Computed values

With PBE+D3(BJ), we obtain for trigonal BaI2 (P-3m1) an atomic volume of 50 A^3/atom. Experiment gives BaI2 (Pnma) a volume of 42.18 Å³/atom (diffraction).